According to MACE-MPA-0 (machine-learned potential), aluminum-site germanium (site 3 of 5) in ordered In₀.₅Al₂.₅N₂P (space group Cm, #8) (sublattice concentration 1/15) has an energy of substitution of 2.13 eV. According to optB88-vdW, InGeBr3 (space group R-3) (remark: doubtful) has an effective mass of electrons of 0.49 m₀. According to r2SCAN, CsPdBr₃(010) surface (space group C2/m, #12) (film thickness 21.4 Å) has a surface energy γ of 0.06 J m⁻². At the r2SCAN+SOC level, the (100) surface of MoGeSi (space group P4/nmm) (5.1 Å film) shows a density of states N(E) averaged over approximately E_F ± 0.2 eV of 0.637 states/eV per atom. At the vdW-DF2 level, Pd₃AuZn₄(110) surface (space group P4/mmm, #123) (film thickness 6.1 Å) shows a WF of 4.41 eV. According to LDA, neutral antisite magnesium on the silver sublattice in Mg₄RhPd₂Ag (space group R3̄m, #166) (32-atom supercell, referenced to the pure elements) (remark: doubtful: it includes the strain energy of another functional's geometry) has a ΔE_f of 0.42 eV. In experiments on bulk TiO2 (anatase, I41/amd), the smallest direct gap is 3.98 eV (experiment quoted from earlier work). At the HSE06 level, anatase TiO₂(110) surface (space group I4₁/amd, #141) (film thickness 5.3 Å) shows a computed lowest direct bandgap of 4.416 eV. At the r2SCAN level, Zr₃NiCu₂Al₃(101̄0) surface (space group P6̄2m, #189) (film thickness 22.5 Å) shows a surface energy γ of 2.14 J m⁻². At the HSE06 level, MgTi₃O₆(112̄0) surface (space group R3̄, #148) (film thickness 10.3 Å) shows a computed E_g of 1.44 eV. At the HSE06 level, the (110) surface of Ti5Ni3 (space group P4/mmm) (10.5 Å film) shows a computed E_g of 0.00 eV. According to PBEsol, Hf3ZrV4C6N2 (space group Pm) (remark: doubtful: the cells may differ in a second way, such as a distortion that only some of them made, so their differences needn't come from the stated change) has a density of states N(E) averaged over approximately E_F ± 0.4 eV of 0.398 states/eV per atom and a mixing energy relative to Hf₂V₂C₃N and Zr₂V₂C₃N in the R3̄m structure of -0.438 meV atom⁻¹. According to BEEF-vdW, a neutral gallium vacancy (12-fold site) in LaCu₄Ga₆ (space group P6̄m2, #187) (33-atom supercell, referenced to the pure elements) (remark: doubtful: it includes the strain energy of another functional's geometry) has a ΔE_f of 0.49 eV. At the SCAN+rVV10 level, Ba₂MgAu (space group P4/mmm, #123) shows a computed E_g of 0.00 eV. At the optPBE-vdW level, ordered Mg₀.₅Hg₀.₅I(112̄0) surface (space group R3̄m, #166) (film thickness 8.2 Å) (remark: doubtful: the cells may differ in a second way, such as a distortion that only some of them made, so their differences needn't come from the stated change) shows a computed lowest direct bandgap of 2.547 eV. According to r2SCAN, ordered LaTe₀.₅Se₀.₂₅S₀.₂₅ (space group P2/m, #10) has a density of states N(E) averaged over approximately E_F ± 0.4 eV of 0.506 states/eV per atom, a polycrystalline shear modulus in the Voigt-Reuss-Hill approximation of 32.57 GPa, a Young's modulus (Voigt–Reuss–Hill average) of 83.80 GPa, a ν_H of 0.286, an aggregate compressional wave velocity V_P of 4.168 km/s and a shear sound speed (polycrystalline) of 2.280 km/s. According to PET-OMat-S (machine-learned potential), HfTe4 (space group P4/mcc) (remark: without LO-TO splitting) has a highest optical phonon frequency at Γ of 165 1/cm. According to PBEsol, Cu₃Sc₃SiSe₈ (space group P4̄, #81) has an atomic volume of 23.9 Å³/atom. At the r2SCAN level, N substituting for O in ZrTi2PdO (space group I4/mcm) (1 in 6) shows a lattice parameter a of 5.632 Å, a unit-cell parameter c of 9.255 Å, an average bond length at the dopant site (6 nearest neighbors) of 2.120 Å and a volumetric strain based on volume per atom of 0.064 %. According to r2SCAN, arsenic-site tin (next to 1 Cs, 3 K and 7 Rb) in ordered Cs₀.₅Rb₁.₅KAs (space group P3m1, #156) (sublattice concentration 1/8) has a lattice parameter a of 5.964 Å, a unit-cell parameter c of 11.17 Å, an average bond length at the dopant site (11 nearest neighbors) of 3.848 Å and a volumetric strain based on volume per atom of 3.086 %. According to PBEsol, Sr₂Zn₃O₅ (space group Immm, #71) has an effective mass of electrons of 0.28 m₀. At the PET-OMAD-S (machine-learned potential) level, Pb₃Sn₂S₄Se (space group I4mm, #107) (remark: without LO-TO splitting) shows a highest optical phonon frequency at Γ of 208 1/cm. According to TASK, 2H-TaSe₂ (space group P6₃/mmc, #194) has a density of states N(E) averaged over approximately E_F ± 0.4 eV of 0.595 states/eV per atom. At the r2SCAN level, PdCuAl₂(110) surface (space group Fm3̄m, #225) (film thickness 10.6 Å) shows a surface energy γ of 1.24 J m⁻². According to MS-PBEl, YRhZn(101̄0) surface (space group P6̄2m, #189) (film thickness 18.3 Å) has a density of states N(E) averaged over approximately E_F ± 0.2 eV of 0.476 states/eV per atom. At the HSE12s level, BeZn₄S₃Te₂(112̄0) surface (space group R3m, #160) (film thickness 5.9 Å) (remark: doubtful: it includes the strain energy of another functional's geometry) shows a surface energy γ of 0.22 J m⁻². At the rVV10 level, IrPS₃Se (space group C2/m, #12) shows an E_form of -0.34 eV per atom. At the PBEsol level, Fe₇GaAl₄(101̄0) surface (space group P3̄m1, #164) (film thickness 3.5 Å) shows a magnetization M of 1.30 μ_B/atom. According to r2SCAN, Sr₂Ti₂AsSbOF₂(100) surface (space group I4mm, #107) (film thickness 8.1 Å) has a nearest-neighbor distance averaged over all atoms of 2.319 Å, a slab thickness between the outermost nuclei of 6.664 Å and a min. internuclear distance of 1.924 Å. At the HSE06 level, Be₃CuS₄ (space group P4̄3m, #215) (remark: doubtful: it includes the strain energy of another functional's geometry) shows an E_form of -0.83 eV per atom. According to r2SCAN, SrNiH₆(112̄0) surface (space group R3̄m, #166) (film thickness 4.7 Å) has an ionisation energy of 6.01 eV. At the PBEsol level, lanthanum-site potassium (9-fold site) in La₃Al₂O₇ (space group I4/mmm, #139) (sublattice concentration 1/12) shows a lattice parameter a of 3.759 Å, a unit-cell parameter c of 20.02 Å, an average bond length at the dopant site (9 nearest neighbors) of 2.693 Å and a volumetric strain based on volume per atom of -0.035 %. According to r2SCAN+D3(BJ), a 2D form of ordered Hf₀.₅Ti₀.₅SSe (space group Pm, #6) (1L) has an ionisation energy of 5.82 eV.